First-principles data

| compound | symmetry | system | experiment | method | remark | result |
|---|---|---|---|---|---|---|
| chalcopyrite CuTlTe2 | - | +2.25% shear deformation between [100] and [001] | - | MACE-MPA-0 (machine-learned potential) | - | strain energy 0.796 meV atom⁻¹; σ_shear 0.351 GPa |
| La2GaTe | P4/mmm, No. 123 | - | - | PET-MAD-S 1.6 (machine-learned potential) | - | softest optical mode frequency at q = 0 (negative if unstable) 41.79 cm⁻¹ |
| Hf2Ag5 | I4/mmm, No. 139 | - | - | WC | - | electronic DOS in a window of about ±0.2 eV centered on the Fermi energy 0.351 states/eV per atom |
| SnSi5N8 | I-4, No. 82 | - | - | GFN1-xTB (tight binding) | doubtful | m_h* (harmonic average over directions) 2.126 mₑ |
| CaIn2Te4 | I422, No. 97 | - | - | HSE | - | mass per unit volume 5.411 g/cm^3; avg. NN distance r_NN 2.904 angstrom; unit cell dimension a 8.227 angstrom; unit cell dimension c 7.073 angstrom; average In-site bond length (4 nearest neighbors) 2.808 angstrom |
| C7H5IO2 | P21, No. 4 | pressurized to 4.5 GPa | C7H5IO2 (P21) at ambient pressure: volume 11.98 Å³/atom (153 K, diffraction) | PET-OMat-S+D3(BJ) (machine-learned potential) | - | volume 9.6 Å³/atom |
| MnFe3Co2Ni4 | Pmm2, No. 25 | - | - | r²SCAN | - | electronic DOS in a window of about ±0.2 eV centered on the Fermi energy 0.688 states/eV per atom; spin polarisation in the vicinity of the Fermi level -57.86 %; highest spin magnetic moment among all atomic sites 3.474 Bohr magnetons |
| AuPd2InSn4 | P-3m1, No. 164 | - | - | MACE-MPA-0 (machine-learned potential) | - | E_f -0.30 eV per atom |
| V3NbFe2 | P4/mmm, No. 123 | - | - | GGA-PBEsol | - | net magnetization 0.19 μ_B/atom |
| CaCu4SbAs | Cmmm | at 12 GPa | - | HSE | - | calculated bandgap energy 0.00 eV |
| V2MoSe6 | P-1 | P-1 order | - | BEEF-vdW | - | electronic DOS in a window of about ±0.4 eV centered on the Fermi energy 0.511 states/eV per atom |
| Cu9In2Ge | I4/mmm, No. 139 | I4/mmm-ordered, unlike-pair fraction 56% | - | r²SCAN | - | mass per unit volume 9.072 g/cm^3; avg. NN distance r_NN 2.599 angstrom; unit cell dimension a 5.340 angstrom; unit cell dimension c 22.44 angstrom |